DFT results

[r2SCAN meta-GGA] CoPdMn in P-3m1, #164 (remark: not the ground state): magnetic moment = 1.9 μB/atom
[RPBE] NaTiSSe in Pmm2, #25, (001) biaxial strain, ε = +3%: magnetic moment = 0.2 μB/atom
[DFT (PBE)] TiFeO3 in R3c, +1% biaxial strain in the (0001) plane, other dimensions held: magnetic moment = 0.0 μB/atom
[DFT-LDA] CoBi2GeO6 in R3, #146: magnetic moment = 0.3 μB/atom
[r2SCAN meta-GGA] vanadium(III) oxychloride, nanosheet, under an in-plane biaxial strain of -2%: magnetic moment = 0.7 μB/atom
[HSE06 hybrid DFT] vanadyl molybdate in P4/n, #85: magnetic moment = 0.1 μB/atom
[DFT (PBE)] HfTiV2O8 in Cmm2, #35, under uniaxial strain of -1.2% in the [100] direction: magnetic moment = 0.2 μB/atom
[r2SCAN meta-GGA] Ba2Y2Ni4O11 in Cmmm, #65: magnetic moment = 0.2 μB/atom
[r2SCAN meta-GGA] CoNiCuAl in F-43m (remark: not the ground state): magnetic moment = 0.5 μB/atom
[DFT (PBEsol)] VPtS4 in P-3m1, #164, at the lattice parameters of SnPtS4: magnetic moment = 0.2 μB/atom
[PBEsol+U] Hf2TiVO8 in P-42m: magnetic moment = 0.1 μB/atom
[vdW-DF-cx] TiCrN2 in P3m1, #156: magnetic moment = 0.6 μB/atom
[DFT (PBEsol)] Hg2CrGe2 in Imm2, #44: magnetic moment = 0.8 μB/atom
[DFT (PBEsol)] potassium hexachloromolybdate(III) in Fm-3m, #225: magnetic moment = 0.3 μB/atom
[r2SCAN meta-GGA] Mo4FeS8 in F-43m, #216, at the lattice parameters of V4FeS8: magnetic moment = 0.3 μB/atom
[revTPSS] WVS4 in Cmmm, #65: magnetic moment = 0.1 μB/atom
[DFT (PBEsol)] VCo3N in Pm-3m, +1.5% biaxial strain in the (001) plane, other dimensions held: magnetic moment = 1.0 μB/atom
[PBE+U] Mn4InFeO7 in P6_3/mmc, #194: magnetic moment = 0.0 μB/atom
[DFT (PBE)] PbCaFeBiO6 in F-43m: magnetic moment = 0.3 μB/atom
[r2SCAN meta-GGA] LiV8O13 in P1, #1: magnetic moment = 0.7 μB/atom
[DFT (PBE)] LaCo2P2 in I4/mmm, #139, at the lattice parameters of LaRu2P2: magnetic moment = 0.3 μB/atom; vs lab value: unstrained LaCo2P2 (tetragonal, I4/mmm): saturation moment per atom = 0.156 μB (magnetic measurement)
[DFT (PBE)] MoTi2Cr2N5 in R3m, #160, at the lattice parameters of ZrTi2Cr2N5: magnetic moment = 0.5 μB/atom
[DFT (PBE)] Cr4C3N in Pm-3m, #221 (remark: not the ground state): magnetic moment = 0.7 μB/atom
[r2SCAN meta-GGA] CuFe in P-6m2, #187, (10-10) biaxial strain, ε = -2%: magnetic moment = 1.4 μB/atom; vs lab value: unstrained CuFe (alloy, Fm-3m): saturation moment per atom = 1.162 μB (0 K, saturation magnetization)